At the DFT-r2SCAN level, Au3In (Pm-3m) (remark: doubtful: it includes the strain energy of another functional's geometry) shows a total energy with respect to the P-3m1 structure of -92.75 meV per atom.

At the DFT-r2SCAN level, CsRbPtI6 (F-43m) (-1.6% biaxial strain in the (111) plane) (remark: doubtful) shows a mh* (harmonic average over directions) of 0.838 m0.

According to PET-MAD-S 1.6 (machine-learned potential), MgSe₂Zn (#156) has an atomic volume of 25 Å^3/atom.

At the PET-OMat-S (machine-learned potential) level, Bi₂S₃Sb (#164) shows an atomic volume of 25 Å^3/atom.

According to PBEsol0, Al₂AsSb (#160) (+0.75% biaxial strain in the (0001) plane) has a theoretical VBM–CBM gap of 1.8 eV.

At the GFN1-xTB (tight binding) level, MoS₄Zr (#187) (remark: doubtful: it relaxed to a cell whose proportions differ from the given one's by over 8%) shows a lowest ω_opt(Γ) (< 0 if imaginary) of 24.96 1/cm.

At the DFT-PBEsol level, Al₂AsP (#31) shows an atomic volume of 22 Å^3/atom.

According to DFT-r2SCAN, SnCdS2 (P4/mmm) has an a-axis length of 3.981 Å, a unit-cell edge length c of 5.620 Å, a calculated density of 5.504 g/cm3, an average nearest-neighbor distance ⟨dNN⟩ of 2.810 Å, a distance from tin to the closest atom in its first coordination shell of 2.810 Å and a longest Sn bond length in the first coordination shell of 2.815 Å.

According to mBJ, HgS₃SeZn₃ (#156) (+3% uniaxial strain along [1-100]) has a mh* (harmonic average over directions) of 0.648 m0.

As measured, LaMnSi2 (Cmcm) has a saturation moment per atom of 0.45 μB (powder, 4.2 K, magnetisation extrapolated to infinite field). According to DFT (LDA), LaMnSi2 (Cmcm) has a magnetic moment of 0.4 μB/atom.

At the DFT-PBE level, Al₂N₄ScY (#25) (-2.25% biaxial strain in the (100) plane, other dimensions held) shows an average nearest-neighbor distance ⟨dNN⟩ of 2.091 Å, a distance from aluminum to the closest atom in its first coordination shell of 2.016 Å and a longest Al bond length in the first coordination shell of 2.251 Å.

According to GLLB-SC, an atomically thin sheet of Hf₂S₆Zr (+1.5% biaxial strain in its plane) (remark: doubtful) has a conduction-band effective mass of 0.52 m0.

At the PET-MAD-S 1.6 (machine-learned potential) level, GeP₇Zr₄ (#6) shows a lowest ω_opt(Γ) (< 0 if imaginary) of 100.0 1/cm.

In the lab, unstrained MgN2Si (wurtzite-derived orthorhombic, Pna21) shows a highest zone-centre phonon of 1026 cm⁻¹ (powder, Raman). According to DFT-PBEsol, chalcopyrite MgN₂Si (#122) (+3% uniaxial strain along [110], other dimensions held) (remark: without LO-TO splitting) has a highest-frequency Γ mode without LO–TO splitting of 842 1/cm.

At the DFT-r2SCAN level, MgO₄TlV (#62) shows a magnetic moment of 0.0 μB/atom.

At the PET-MAD-S 1.6 (machine-learned potential) level, CuGe₂SrZn (#119) (+1.5% biaxial strain in the (001) plane) shows a strain-induced change in total energy of 3.291 meV per atom and an average in-plane normal stress (+ tensile, − compressive) of 1.819 GPa.